First-principles data

PET-OMat-S (machine-learned potential) run on ordered Si₀.₅Sn₀.₅ (No. 225) finished: elastic-constant Debye temperature TD = 214.2 K
GGA-PBE run on GaAlO3 (R3) finished: mean atomic volume = 9.4 Å³/atom
PET-OMAD-S (machine-learned potential) run on GaNaO₆Si₂ (No. 15), under uniaxial strain of +2.25% in the [100] direction finished: mean atomic volume = 10.7 Å³/atom [experimental value: unstrained GaNaO6Si2 (C2/c): volume 10.41 Å³/atom (190 K, diffraction)]
HSE06@PBE run on 2H-CSi (No. 186), -2.25% [112̄0] uniaxial strain, lateral dimensions fixed finished: calculated band gap = 2.96 eV [experimental value: unstrained CSi (2H, P63mc): band gap 3.3 eV (298 K, indirect, approximate)]
GGA-PBEsol run on γ-Ca₂O₄Si (No. 62), biaxially strained by -4.5% in the (001) plane, cell otherwise fixed finished: mh* (harmonic average over directions) = 3.013 m_e, strain energy Es = 42.38 meV atom⁻¹, mean biaxial stress (tension positive) = -11.80 GPa
CHGNet 0.3.0 (machine-learned potential) run on SrCaC2O6 (Pmc21), +1.5% biaxial strain in the (001) plane finished: strain energy Es = 1.429 meV atom⁻¹, mean biaxial stress (tension positive) = 1.156 GPa
GGA-PBE run on defect chalcopyrite CdGa₂Te₄ (No. 82) finished: mean atomic volume = 33.7 Å³/atom [experimental value: volume 31.32 Å³/atom (diffraction)]
HSE06@PBE run on Se (P3121) finished: calculated band gap = 1.02 eV [experimental value: band gap 1.84 eV (gray, helical chains)]
GGA-PBEsol run on AsCu₃Se₃ (No. 161) finished: enthalpy of formation = -0.06 eV atom⁻¹ [experimental value: AsCu3Se3 (phase not stated): formation enthalpy -151.5 kJ/mol (298 K, EMF)]
MACE-MPA-0 (machine-learned potential) run on Cd₄Mg₂S₃Se₃ (No. 156) finished: lowest Γ-point phonon frequency excluding acoustic modes (imaginary reported as negative) = 24.16 cm-1
PBE+D3(BJ) run on InVO2Se2 (P-6m2) finished: lattice parameter a = 2.840 Å, lattice parameter c = 13.69 Å, density = 6.178 g/cc, mean NN distance = 2.414 Å
PBEsol+U run on ordered SrZr₀.₅Ti₀.₅O₃ (No. 123) finished: calculated band gap = 2.35 eV
HSE06@PBE run on ferroelectric LiO₃Ta finished: calculated minimum direct energy gap = 5.683 eV [experimental value: smallest direct gap 4.9 eV (298 K)]
rVV10 run on MoSSe (No. 12) (remark: doubtful) finished: average electron effective mass = 0.60 m_e
GGA-PBE run on In3PAsSb (Imm2) finished: isotropic shear modulus μ (Hill approximation) = 24.00 GPa, Hill-averaged Young's modulus = 61.48 GPa, νH = 0.281, calculated Vickers hardness (empirical relation) = 3.624 GPa, longitudinal sound velocity vl (polycrystalline) = 3.905 km s⁻¹, aggregate shear-wave velocity VS = 2.157 km s⁻¹
SevenNet-0 (machine-learned potential) run on ordered In₀.₅Al₀.₅Sn₂As (No. 187) finished: isotropic shear modulus μ (Hill approximation) = 11.92 GPa, Hill-averaged Young's modulus = 31.97 GPa, elastic tensor component C11 = 41.78 GPa, elastic tensor component C12 = 25.83 GPa, elastic tensor component C13 = 29.10 GPa, elastic tensor component C33 = 54.04 GPa